Crystal, Space group, Case, Method, Remark, Electron affinity (EA) [eV], experiment
trigonal CdHgTe2, P3m1, "(11-20) slab, 9.2 Å film", r²SCAN, -, 4.0, -
rhombohedral In2SeS, R3m, "two-dimensional (2D) nanosheet, 3 layers", PBE+rVV10L, doubtful, 4.6, -
BiSbSeTe2, -, "Bi_Sb (q = 0) in a sheet, 20-atom cell", HSE06, -, 4.4, -
trigonal GaAl2AsSb2, P3m1, "(11-20) slab, 6.4 Å film", PBEsol, -, 4.7, -
trigonal Ga2AlP2As, P3m1, "(11-20) slab, 7.8 Å film", rSCAN, -, 4.2, -
pyrite-type CdS2, Pa-3, "(001) slab, 9.4 Å film", PBE, -, 3.9, -
monoclinic SnHgSe2, Cm, "two-dimensional (2D) nanosheet, 1 layer", PBE+D3(BJ), -, 4.3, -
monoclinic Zn4S3Se, Cm, "(010) slab, 7.7 Å film", LDA, -, 3.6, -
trigonal WSSe, P3m1, "two-dimensional (2D) nanosheet, 1 layer", HSE06@PBE, doubtful, 3.6, -
SiSn, Imm2, "(010) surface, 7.4 Å film, hydrogen-capped", r²SCAN, -, 3.6, -
In6Te2SSe3, -, two-dimensional (2D) nanosheet, PBE+D3(BJ), doubtful, 4.3, -
trigonal B3AlN4, P3m1, "(11-20) slab, 6.7 Å film", PBEsol, -, 3.1, -
monoclinic Mo2S3Se, P2_1/m, "two-dimensional (2D) nanosheet, 1 layer", optB88-vdW, doubtful, 4.6, -
trigonal In3P2As, P3m1, "(11-20) slab, 6.2 Å film", HSE06@PBE, -, 4.4, -
rock-salt MgSe, Fm-3m, "(110) surface, 11.7 Å film", PBEsol, -, 3.8, -
Al5P4As, I-4, "(100) surface, 8.7 Å film", PBE+D3(BJ), -, 4.7, -
cinnabar HgTe, P3121, "(10-10) surface, 13.7 Å film", PBEsol+D3(BJ), -, 3.9, HgTe (F-43m): electron affinity 5.5 eV
trigonal GaAlAsSb, P3m1, "(11-20) slab, 4.2 Å film", WC, -, 3.7, -
tetragonal AgReO4, I4_1/a, "(001) slab, 8.7 Å film", BLYP, -, 5.0, -
In3PSb2, P3m1, "(11-20) surface, 8.9 Å film", PBE, -, 3.7, -
orthorhombic GaAl2P2As, Imm2, "(010) slab, 3.9 Å film", PBEsol, -, 3.7, -
wurtzite HgSe, P6_3mc, "(11-20) slab, 8.9 Å film", SCAN, -, 4.7, -
α-cristobalite-like CO2, -, "(001) slab, 8.5 Å film", r2SCAN+D3(BJ), -, 3.1, -
CdZnSe2, Pmc21, "(010) surface, 21.6 Å film", PBEsol, -, 4.5, -
thortveitite-type In2Ge2O7, C2/m, "(110) surface, 15.7 Å film", r²SCAN, -, 5.3, -
cubic InP, F-43m, "(110) slab, 8.4 Å film", PBE, -, 4.0, "electron affinity 4.4 eV ((110) face, derived from the photoelectric threshold)"
NaLiCl2, P4/mmm, "(110) surface, 13.4 Å film", r²SCAN, -, 0.8, -
trigonal Sc3C2F, P-3m1, "(11-20) slab, 9.9 Å film", vdW-DF2, -, 2.5, -
Bi3SbS6, -, two-dimensional (2D) nanosheet, AM05, doubtful, 4.3, -
InBr, Cmcm, "sheet, 3 layers", SCAN, -, 3.1, -
monoclinic In3PAs2, C2, "(100) slab, 18.9 Å film", PBEsol, -, 4.3, -
B1 PbTe, -, "(001) slab, 19.3 Å film", HSE06@PBE, -, 3.5, PbTe (Fm-3m): electron affinity 4.6 eV (photoemission)